Calculated properties

beryllium sulfate (space group P3_121, trigonal) by DFT-r2SCAN => V/N 10.6 Å³ per atom; vs experimental value: BeSO4 (I-4): volume = 11.59 Å³/atom (diffraction)
MnNbBr6 (space group P312, trigonal) by r²SCAN+U+rVV10 => ρ 4.48 g/cm^3, decomposition energy (negative if stable) 40 meV per atom